Simulation summary

HSE06+D3 run on HfSnO4 (Cmmm) finished: volume per atom = 12.1 A^3/atom
HSE06+D3 run on Ag3AsS4 (Pmn21) finished: volume per atom = 21.7 A^3/atom [experiment: volume 22.33 Å³/atom (diffraction)]